r2SCAN+D3(BJ) predicts that Ga2InSe3 (C2/m) (fixed InGa2Te3 cell) has a mean distance to the nearest neighbour of 2.540 Å and a mean distance from the Se site to its 3 nearest neighbours of 2.606 Å.
MACE-MPA-0 (machine-learned potential) gives Ca2ZnS3 (P-3m1) a formation energy of -1.6 eV/atom.
HSE06 predicts that Sn3NbS3Se5 (P3m1) has a density of states within about 0.4 eV of the Fermi level of 0.129 states/eV per atom.
MACE-MPA-0 (machine-learned potential) predicts that As4Ga6NP (Pm) has a bulk modulus of 70 GPa.
rVV10+SOC predicts that Cl2F2Ru (Cmmm) (remark: not the ground state) has a magnetic moment of 0.4 μB/atom.
r2SCAN gives As5B6Sb (Pm) an onset of strong absorption (10 per μm) of 3.346 eV, a reflectance at 589 nm of 29.12 %, a refractive index at 589 nm of 3.344, an extinction coefficient at 589 nm of 0.004, a refractive index at 193 nm of 2.473 and an extinction coefficient at 193 nm of 3.619.
r2SCAN gives a two-dimensional crystal of Se3Zr (strained +2.4% along both in-plane axes) an ionization potential of 5.7 eV.
r2SCAN predicts that ordered Hf0.5Ti0.5ZrO (P1) (4.5 GPa) has a density of states within about 0.4 eV of the Fermi level of 0.317 states/eV per atom.
r2SCAN gives BaSrMg5Hg5 (Pmmm) a calculated band gap of 0.0 eV.
AM05 predicts that Al3IrTa2 (P63/mmc) (4 GPa) has a density of states within about 0.4 eV of the Fermi level of 0.514 states/eV per atom.
r2SCAN gives Cu2HfRb2Te4 (C2/m) a volume of 30 Å³/atom.
PBEsol predicts that Cr2MnPbSe6 (R3) has a formation energy of -0.4 eV/atom.
PET-MAD-S 1.6 (machine-learned potential) predicts that ordered Hf0.2Ti0.8S2 (P-3m1) (remark: doubtful: it includes the strain energy of another functional's geometry) has a formation energy of -1.6 eV/atom.
r2SCAN gives As2Sc3Se (P63/mmc) a density of states within about 0.4 eV of the Fermi level of 0.315 states/eV per atom.
PBEsol gives BiPd5Zn (P4/mmm) (under biaxial strain of +3% in the (001) plane, other dimensions fixed) an energy relative to the unstrained cell of 25.70 meV/atom and a mean in-plane stress, positive in tension of 7.604 GPa.
HSE06+D3(BJ) gives Hf3S4Te2 (P3m1) a density of states within about 0.2 eV of the Fermi level of 0.109 states/eV per atom.
PBEsol gives μ-Ni7Ta6 (remark: without LO-TO splitting) a highest zone-center phonon of 355 cm-1.
r2SCAN gives fluorite-type NiSi2 a volume of 13 Å³/atom. In experiments on it, the volume is 13.17 Å³/atom (diffraction).
r2SCAN+D3(BJ) gives S (P21/c) (2 GPa) (remark: doubtful) a lattice constant b of 7.479 Å. Measurements on S (P21/c) find a = 9.68, b = 7.641, c = 9.409 Å (163 K, X-ray structure analysis, on the paper's own axes).
SevenNet-0 (machine-learned potential) predicts that CdIn2O4 (R3m) has an elastic constant C44 of 33.58 GPa, a Poisson's ratio (Hill average) of 0.362, a longitudinal speed of sound in a polycrystal of 5.220 km/s, a transverse speed of sound in a polycrystal of 2.425 km/s and an elastic Debye temperature of 333.4 K.
PBEsol predicts that Co4Pd4W (Cm) has a density of states within about 0.2 eV of the Fermi level of 0.846 states/eV per atom, a spin polarisation near the Fermi level of -49.22 % and a largest spin moment on one atom of 1.715 μB.
BEEF-vdW predicts that Ti2TaMoC3 (P-1) (P-1 order with 80% unlike pairs) has a density of states within about 0.4 eV of the Fermi level of 0.444 states/eV per atom.
WC predicts that F8InNa5 (R-3m) (initial symmetry R-3m) has a calculated smallest direct gap of 4.604 eV.
PBEsol predicts that RuSi2 (Fm-3m) has a volume of 15 Å³/atom.